Calculated properties

compound & space group & method & shear modulus [GPa] & Young's modulus [GPa] & expt. \\
\hline
Co3Pd4 & I4/mmm & DFT-r2SCAN & 54 & 149 & - \\
FePdSb4 & P2/m & r²SCAN+rVV10 & 50 & 127 & - \\
Pd2Te & Pnma & DFT-r2SCAN & 16 & 47 & - \\
Mn5Si3C & P63/mcm & DFT-r2SCAN & 104 & 257 & - \\
IrBiSb & P21/c & DFT-r2SCAN & 69 & 172 & - \\
Sr3LaMo3O12 & P-1 & r²SCAN+U & 53 & 139 & - \\
Cu5FeRh6O13 & P-6m2 & r²SCAN+U & 49 & 135 & - \\
Ta2Ni8Cu2Zn5Al3 & P4mm & DFT-r2SCAN & 58 & 157 & - \\
orthorhombic MnNiGe & Pnma & DFT-r2SCAN & 52 & 137 & - \\
Na7In2IO10 & C2/m & DFT-r2SCAN & 46 & 116 & - \\
Rb4NaGeO3(NH)(NH2) & P-1 & DFT-r2SCAN & 10 & 27 & - \\
MnCo3Al2 & P4/mmm & DFT-r2SCAN & 124 & 304 & - \\
BaFe2O3 & I41/amd & DFT-r2SCAN & 24 & 67 & - \\
FeCrTi2Si2O10 & C2 & r²SCAN+U & 89 & 229 & - \\
TlOsO3 & R-3 & DFT-r2SCAN & 19 & 47 & - \\
Al3Sn2F17 & P-1 & DFT-r2SCAN & 40 & 92 & - \\
V12Cu3Ga4AlN4 & R3 & DFT-r2SCAN & 139 & 345 & - \\
AuAl & P21/m & DFT-PBEsol & 40 & 107 & - \\
Cu4Fe2O5 & Pc & r²SCAN+U & 14 & 39 & - \\
ZnTi2Te4 & C2/m & DFT-r2SCAN & 23 & 59 & - \\
TaMo2C2 & P-3m1 & DFT-r2SCAN & 167 & 425 & - \\
TiW2Fe & Fm-3m & DFT-r2SCAN & 69 & 186 & - \\
MgNi4Al6SiO16 & I-42d & DFT-r2SCAN & 112 & 286 & - \\
CuSiO3 & Amm2 & r²SCAN+U+rVV10 & 42 & 109 & - \\
L12 LaSn3 & - & DFT-r2SCAN & 24 & 64 & Young's modulus = 64 GPa (nanoindentation) \\
ErCoGe & Pnma & DFT-r2SCAN & 70 & 170 & - \\
YPt4In & Cmmm & DFT-r2SCAN & 57 & 155 & - \\
Ti2MoFe6 & P-3m1 & DFT-r2SCAN & 63 & 166 & - \\
CuFeRh2O5 & Cmc21 & r²SCAN+U & 37 & 102 & - \\
CdGaBiSe & R3m & r²SCAN+D4 & 20 & 53 & - \\
Al17O21N3 & P1 & DFT-r2SCAN & 133 & 333 & - \\
CrVO3 & P1 & r²SCAN+U & 94 & 249 & - \\